Simulation summary

With r²SCAN, we obtain for rock-salt KCl (Fm-3m) (at 2 GPa) a melting temperature of 1258 K. In experiments on KCl (Fm-3m) at ambient pressure, the melting point is 1044 K (CRC Handbook value). Calculations on Ca2ZrHfO6 (P4/mmm) with r²SCAN (remark: doubtful) yield a harmonic mean of the directional hole effective masses of 1.299 mₑ.